With DFT-r2SCAN, we obtain for BaAl2O4 (space group Ama2) (-1% biaxial strain parallel to (001)) a longest distance from O to its first shell of neighbours of 1.755 Å and a strain normal to the (001) plane of 0.832 %.
With DFT-HSE06, we obtain for rhombohedral Sb (+0.5% biaxial strain parallel to (11-20)) (remark: doubtful: the k-mesh, or the interpolation on it, may be too coarse) a density of states within about 0.2 eV of the Fermi level of 0.048 states/eV per atom.
With PET-OMAD-S (machine-learned potential), we obtain for LiTiCu4 (space group F-43m) a longitudinal speed of sound in a polycrystal of 5.403 km/s, a transverse speed of sound in a polycrystal of 2.908 km/s and an elastic Debye temperature of 412.9 K.
Calculations on Ga2AlBSb4 (space group P3m1) with r2SCAN+SOC yield a volume of 26.3 Å³ per atom.
Calculations on B3N2As (space group I-4m2) (uniaxially strained by +1.5% along [110]) with DFT-PBEsol yield a lowest optical phonon at the zone centre (negative if imaginary) of 254.4 cm⁻¹, a mean lattice thermal conductivity at 300 K of 99.12 W/(m K), a lattice thermal conductivity across the c axis at 300 K of 117.3 W/(m K) and a mean lattice thermal conductivity at 300 K with a single isotope of each element of 103.1 W/(m K).
With MACE-MPA-0 (machine-learned potential), we obtain for In2Al2AsSb3 (space group R3m) a shear modulus (Hill average) of 20.39 GPa, a Young's modulus (Hill average) of 53.19 GPa, an elastic constant C11 of 75.31 GPa, an elastic constant C12 of 29.64 GPa, an elastic constant C13 of 26.98 GPa and an elastic constant C33 of 90.59 GPa.
Calculations on GaAl2N3 (space group I-4m2) (-3% biaxial strain parallel to (001)) with DFT-PBEsol (remark: doubtful) yield a hole mass (harmonic mean over directions) of 0.580 m_e.
Calculations on Y2ZnIn (space group P4/mmm) (uniaxially strained by -1.2% along [001]) with HISS yield a volume of 24.5 Å³ per atom.
Calculations on BeZn4S4Te (space group R3m) with DFT-r2SCAN yield a formation energy of -0.85 eV per atom.
Calculations on ScAg4Al (space group F-43m) with SevenNet-0 (machine-learned potential) yield a volume of 19.2 Å³ per atom.
With DFT-r2SCAN, we obtain for CaMg2Sb2 (space group P-3m1) a volume of 28.5 Å³ per atom. As measured, it has a volume of 28.51 Å³/atom (diffraction).
With DFT-r2SCAN, we obtain for BaRaCaWO6 (space group F-43m) a volume of 15.1 Å³ per atom.
Calculations on Al2S2Te (space group I41md) (in the Ga2S2Te lattice) with DFT (LDA) yield a calculated band gap of 2.51 eV.
Calculations on Ni4SnSiO8 (space group F-43m) with r2SCAN+rVV10 yield a largest spin moment on one atom of 1.668 μB.
Calculations on TaPtAl (space group F-43m) with EAM (force field) yield a lowest optical phonon at the zone centre (negative if imaginary) of 120.6 cm⁻¹.
Calculations on Co2C (space group Pnnm) (-2.25% biaxial strain parallel to (001)) with MS-B86bl yield a calculated band gap of 0.00 eV.
With vdW-DF-cx, we obtain for monoclinic NiP2 (-1.5% biaxial strain parallel to (010)) a volume of 14.1 Å³ per atom. Experiment gives unstrained NiP2 (C2/c) a volume of 14.50 Å³/atom (diffraction).
Calculations on LaMgAuAg (space group R3m) with DFT-HSE06 yield a formation energy of -0.54 eV per atom.
With MACE-MPA-0 (machine-learned potential), we obtain for W2IrPt (space group I4/mmm) (remark: without LO-TO splitting) a highest zone-center phonon of 156 cm⁻¹.
With DFT-HSE06, we obtain for CaAuAs (space group P63mc) (remark: doubtful: it includes the strain energy of another functional's geometry) a formation energy of -0.94 eV per atom.
Calculations on V6Cu3Ag (space group Amm2) with DFT-PBEsol yield a volume of 12.9 Å³ per atom.
With r2SCAN+SOC, we obtain for Nb4CN3 (space group Fmm2) a density of states within about 0.4 eV of the Fermi level of 0.360 states/eV per atom and an energy of mixing from NbN and NbC in the P-6m2 structure of -28.51 meV/atom.
With DFT-HSE06, we obtain for InNbO4 (space group Pnc2) (+1.2% biaxial strain parallel to (001)) a calculated smallest direct gap of 4.809 eV.
Calculations on In4N2PBi (space group P3m1) with SCAN yield a density of states within about 0.2 eV of the Fermi level of 0.242 states/eV per atom.
Calculations on Bi4O4TeS (space group Cmmm) with MACE-MPA-0 (machine-learned potential) yield a volume of 19.2 Å³ per atom.
With SevenNet-l3i5+D3(BJ) (machine-learned potential), we obtain for ZrPtO4 (space group I41md) a shear modulus (Hill average) of 55.23 GPa, a Young's modulus (Hill average) of 152.7 GPa, an elastic constant C11 of 404.1 GPa, an elastic constant C12 of 27.45 GPa, an elastic constant C13 of 192.8 GPa and an elastic constant C33 of 345.4 GPa.
With DFT-PBEsol, we obtain for ZnO2 (space group Pa-3) a volume of 9.6 Å³ per atom.
Calculations on Mg5Si (space group P-62m) with PET-MAD-S 1.6 (machine-learned potential) yield an elastic constant C44 of 11.28 GPa, a Poisson's ratio (Hill average) of 0.349, a longitudinal speed of sound in a polycrystal of 5.434 km/s, a transverse speed of sound in a polycrystal of 2.617 km/s and an elastic Debye temperature of 319.7 K.
With DFT-PBEsol, we obtain for CaTiIr (space group P4/nmm) a formation energy of -0.53 eV per atom.
Calculations on CsCl-type ZnMn (in the TaMn lattice) with DFT-PBEsol (remark: without LO-TO splitting) yield a highest zone-center phonon of 210 cm⁻¹.
With r2SCAN+rVV10, we obtain for MgNi4Sb (space group F-43m) a density of states within about 0.2 eV of the Fermi level of 0.832 states/eV per atom.
Calculations on NbNi2Si2 (space group I4/mmm) with DFT-PBEsol yield a density of states within about 0.2 eV of the Fermi level of 0.600 states/eV per atom, a shear modulus (Hill average) of 87.18 GPa, a Young's modulus (Hill average) of 229.6 GPa, an elastic constant C11 of 284.4 GPa, an elastic constant C12 of 165.1 GPa and an elastic constant C13 of 163.8 GPa.